GLLB-SC predicts that half-Heusler GeHfPt has a computed minimum vertical band gap of 1.760 eV.

PET-OMAD-S (machine-learned potential) gives CdPb2STe2 in P-3m1 a formation energy from the elements of -0.39 eV/atom.

r²SCAN predicts that rocksalt lithium chloride has a me* of 0.46 m₀.

r²SCAN gives Al2BaSi2 in I4/mmm a computed energy band gap of 0.00 eV.

r²SCAN gives HfSiSe4 in I41/amd a hole effective mass (harmonic mean over directions) of 0.854 m₀.

GGA-PBEsol predicts that B1 calcium telluride (at a pressure of 0.5 GPa) has a hole effective mass (harmonic mean over directions) of 0.300 m₀, a Voigt–Reuss–Hill shear modulus of 26.31 GPa, a Hill Young's modulus EH of 65.49 GPa, a c11 of 99.88 GPa and a c12 of 14.19 GPa.

GGA-PBEsol gives GeNiTi in F-43m (with the lattice vectors of TiNiSb) an average nearest-neighbor distance ⟨dNN⟩ of 2.543 Å and a mean bond length between the Ge site and its 4 nearest neighbours of 2.543 Å.

GGA-PBEsol predicts that AgAl in P2_13 has an average DOS within approximately ±0.2 eV of the Fermi level of 0.247 states/eV per atom.

GGA-PBEsol gives niobium ((001) biaxial strain, ε = -0.75%) a resistivity–mean free path product in the basal plane of 3.809 10⁻¹⁶ Ω m², a ρ0λ along c of 3.858 10⁻¹⁶ Ω m², a total energy per atom referenced to zero strain of 1.278 meV per atom and a mean in-plane stress (negative in compression) of -1.756 GPa.

GGA-PBE gives AlCuHf2 in I4/mmm (with the lattice vectors of Ti2CuAl) an average DOS within approximately ±0.2 eV of the Fermi level of 0.766 states/eV per atom and an average vF of 4.845 10⁵ m/s.

r²SCAN predicts that fluorite-type platinum dialuminide ((110) biaxial strain, ε∥ = +4.5%, ε⊥ = 0) has a ρ(300 K) of 8.6 uOhm cm.

r²SCAN gives MoN2V in P-6m2 an average DOS within approximately ±0.2 eV of the Fermi level of 0.533 states/eV per atom.

LDA gives Au2Sc in I4/mmm an average DOS within approximately ±0.2 eV of the Fermi level of 0.346 states/eV per atom and an average vF of 5.810 10⁵ m/s.

Experimentally, NbC (Fm-3m) at ambient pressure has a volume of 11.16 Å³/atom (diffraction). r²SCAN predicts that rock-salt NbC in Fm-3m (at 10 GPa) has a cell volume per atom of 10.9 Å3/atom.

GGA-PBEsol predicts that wurtzite magnesium selenide has a cell volume per atom of 26.1 Å3/atom.

r²SCAN gives aluminum diboride in P6/mmm a ρ0λ along c of 6.741 10⁻¹⁶ Ω m².